DFT results

Crystal & Symmetry & System & Functional & Electron affinity [eV] & lab value \\
\hline
zinc-blende ZnS & - & (110)-oriented surface, slab thickness = 3.8 Å & HSE06 hybrid DFT & 2.77 & electron affinity 3.8 eV ((110) face, photoemission ionisation energy minus band gap) \\
MgO & - & (110)-oriented surface, slab thickness = 14.9 Å & DFT-LDA & 2.82 & MgO (Fm-3m): electron affinity 1.2 eV \\
Li3Sb & Fm-3m & (110) surface, 4.6 Å film & HSE06@PBE & 2.64 & Li3Sb (hexagonal, P63/mmc): electron affinity 2.9 eV (n-type) \\
Ga$_{2}$Al$_{2}$P$_{3}$As & No. 8 & (010)-oriented surface, slab thickness = 9.8 Å & RPBE & 3.84 & - \\
Ga2AsSb & P3m1 & (11-20) surface, 6.3 Å film & DFT (PBE) & 4.47 & - \\
rock-salt PbSe & - & (001)-oriented surface, slab thickness = 18.3 Å & DFT-LDA & 4.05 & PbSe (Fm-3m): electron affinity 4.2 eV \\
Al$_{4}$AsSb$_{3}$ & No. 8 & (010)-oriented surface, slab thickness = 8.6 Å & DFT-LDA & 4.34 & - \\
ZrSnS$_{4}$ & - & freestanding sheet & r²SCAN+rVV10 & 6.29 & - \\
Li$_{2}$TaNbO$_{6}$ & No. 38 & (010)-oriented surface, slab thickness = 10.0 Å & DFT-LDA & 4.96 & - \\
YBr$_{3}$ & No. 12 & freestanding sheet, 1 layer thick & DFT-LDA & 3.75 & - \\
SrMg$_{2}$CO & - & (11$\bar{2}$0) surface slab, thickness ≈ 8 Å, indices referred to the ordered cell, Pb substituted for the outermost Sr & PBE+rVV10L & 3.40 & - \\
rhombohedral AlAs$_{2}$AuLi$_{2}$ & R3m & (11-20) surface plane, t$_{film}$ = 4.3 Å & RPBE & 2.54 & - \\